First-principles data

| Crystal | Space group | System | measured | Theory | Remark | Result |
|---|---|---|---|---|---|---|
| AgAu2Cu | No. 123 | - | - | r2SCAN | - | calculated energy gap 0.00 eV |
| HgTe2Zn | No. 115 | - | - | evGW@r2SCAN | - | calculated energy gap 0.95 eV |
| Ir2NiW | No. 139 | - | - | HSE06 | - | mean atomic volume 13.6 A^3/atom |
| LaScSe2 | No. 166 | using the YScSe2 cell parameters | - | PBEsol | - | ab-plane electron-phonon resistivity at 300 K 18.83 micro-ohm cm; ρc (phonon-limited, 300 K) 17.02 micro-ohm cm; electron-phonon interaction constant lambda 0.395; mean free path le of conduction electrons at 300 K 6.652 nm |
| CaMgS2 | R-3m | - | - | r2SCAN | - | mean atomic volume 20.2 A^3/atom |
| HfTiW4 | F-43m | - | - | MS1 | - | calculated energy gap 0.00 eV |
| C3MoNbTa | No. 164 | - | - | r2SCAN+rVV10 | - | density of electronic states g(E) within roughly 0.4 eV on either side of the Fermi level 0.407 states/eV per atom |
| AgAs2AuCs4 | No. 12 | - | - | PBEsol+D3(BJ) | - | enthalpy of formation -0.50 eV atom⁻¹ |
| Na5LiTePo2 | Imm2 | - | - | PBEsol | - | enthalpy of formation -0.80 eV atom⁻¹ |
| AgHgLiSe3SiTe | No. 1 | - | - | WC | doubtful: it includes the strain energy of another functional's geometry | excess enthalpy over a mechanical mixture of Cm Ag2HgSiSe3Te and Cm Li2HgSiSe3Te -2.936 meV/atom |
| HfKO3 | No. 12 | - | - | MACE-MPA-0 (machine-learned potential) | - | mean atomic volume 14.7 A^3/atom |
| CdHg2ZnTeS3 | Cm | - | - | HSE06 | - | directionally averaged hole effective mass (harmonic mean) 0.216 m₀; excess enthalpy over a mechanical mixture of Cm CdHg2ZnTe4 and Cm CdHg2ZnS4 59.17 meV/atom |
| ε-NNi3 | - | -1.2% (10-10) biaxial strain | - | PET-OMAD-S (machine-learned potential) | - | energy relative to the unstrained structure 2.642 meV/atom; avg. in-plane stress (+ = tension) -3.740 GPa |
| AsCuOPd | No. 129 | - | - | WC | doubtful: it includes the strain energy of another functional's geometry | enthalpy of formation -0.28 eV atom⁻¹ |
| Ca2LaNbO6 | R3 | +1% biaxial strain in the (0001) plane | - | r2SCAN | without LO-TO splitting | highest phonon wavenumber at q = 0 (without LO–TO splitting) 716 cm^-1 |
| KTaO3 | R-3 | - | KTaO3 (Pm-3m): smallest direct gap = 4.15 eV (295 K, spectroscopic ellipsometry) | HSE06 | - | calculated Eg^dir 6.289 eV |
| MoSnTe6W | No. 8 | - | - | r2SCAN+rVV10 | - | mean atomic volume 28.0 A^3/atom |
| Rh5Cu | P4/mmm | at 16 GPa | - | PET-OMat-S (machine-learned potential) | without LO-TO splitting | highest phonon wavenumber at q = 0 (without LO–TO splitting) 281 cm^-1 |
| HfPtRuSb2Ti | No. 9 | +2.4% [010] uniaxial strain | - | r2SCAN | - | unit cell dimension a 8.770 angstrom; lattice parameter b 9.034 angstrom; c 7.559 angstrom; density 10.41 g/cc; mean nearest-neighbour distance 2.653 angstrom; min. Ti–1NN distance 2.612 angstrom |
| FeMn2Rh3Zr6 | No. 65 | - | - | vdW-DF-cx | doubtful: it includes the strain energy of another functional's geometry | excess enthalpy over a mechanical mixture of P4/mmm Zr2MnRh and P4/mmm Zr2FeRh 1.466 meV/atom |
| GeNiSb | No. 166 | - | - | LDA | doubtful: it includes the strain energy of another functional's geometry | enthalpy of formation -0.16 eV atom⁻¹ |
| BeCd2S2Se2Zn | No. 6 | - | - | r2SCAN | - | mean atomic volume 22.4 A^3/atom |
| In3Te4 | R-3m | +1% biaxial strain in the (0001) plane | - | optB86b-vdW | - | density of electronic states g(E) within roughly 0.2 eV on either side of the Fermi level 0.263 states/eV per atom; energy relative to the unstrained structure 1.103 meV/atom; avg. in-plane stress (+ = tension) 0.603 GPa |
| AlGeMg2P | No. 11 | - | - | PBEsol | - | enthalpy of formation -0.31 eV atom⁻¹ |